First-principles data

According to LDA, Pb3ZrO5 (space group I4/mcm) (under 6 GPa pressure) has a volume of 14.5 Å³/atom.
According to r2SCAN, MnPtP (space group F-43m) has a lowest optical phonon at the zone centre (negative if imaginary) of 199.7 cm⁻¹.
At the rev-vdW-DF2 level, W3MoTe8 (space group Pmm2) ((010) plane strained biaxially by +3%) (remark: doubtful) shows a hole mass (harmonic mean over directions) of 1.111 m_e and an energy relative to the unstrained cell of 20.34 meV/atom.
According to GFN1-xTB (tight binding), TiSi4C5 (space group R3m) has an elastic Debye temperature of 813.0 K.
Measurements on unstrained GaN (P63mc) find a band gap of 3.5 eV (bulk). At the r2SCAN level, wurtzite gallium nitride (space group P6_3mc) ((0001) plane strained biaxially by +0.75%) shows a computed smallest direct gap of 2.220 eV.
In the lab, ZnV2O4 (Fd-3m) shows a volume of 10.62 Å³/atom (diffraction). According to MACE-MPA-0 (machine-learned potential), ZnV2O4 (space group I4_1/amd) has a volume of 11.2 Å³/atom.
At the r2SCAN level, LiMg6MnO8 (space group P4/mmm) shows a largest spin moment on one atom of 3.810 μB.
According to PBE+U, Gd2MnIn2Ga6 (space group P4/mmm) has an energy of formation of -0.35 eV/atom.
According to rigid-ion Morse (force field), BST50 (space group P4mm) (uniaxially strained by -1.2% along [100]) (remark: doubtful) has an energy relative to the unstrained cell of 0.861 meV/atom and a uniaxial stress, positive in tension of -1.857 GPa.
According to r2SCAN, Li3W4O12 (space group Im-3m) has a density of states within about 0.4 eV of the Fermi level of 0.171 states/eV per atom.
According to PET-OMat-S (machine-learned potential), cubic Ag2O (space group Pn-3m) (+1.6% uniaxial strain along [110]) has a lowest optical phonon at the zone centre (negative if imaginary) of 38.97 cm⁻¹.
When NbRu (Pm-3m) is measured, the volume is 16.14 Å³/atom (diffraction). At the vdW-DF-cx level, B2 NbRu shows a volume of 15.6 Å³/atom.
According to LDA, Sc2AlB3N6 (space group P3m1) has a density of states within about 0.4 eV of the Fermi level of 0.375 states/eV per atom.
At the PBEsol level, O3-lithium nickel oxide ((0001) plane strained biaxially by -1.5%) shows a mean Fermi velocity of 1.665 10⁵ m/s, a spin polarisation near the Fermi level of 99.93 % and a largest spin moment on one atom of 0.746 μB.
At the LDA level, InScPBr (space group P4mm) (remark: doubtful: it includes the strain energy of another functional's geometry) shows an energy of formation of -0.85 eV/atom.
At the PBEsol level, Ru3Ni (space group Pmmm) ((001) plane strained biaxially by -1%) shows a computed band gap of 0.00 eV.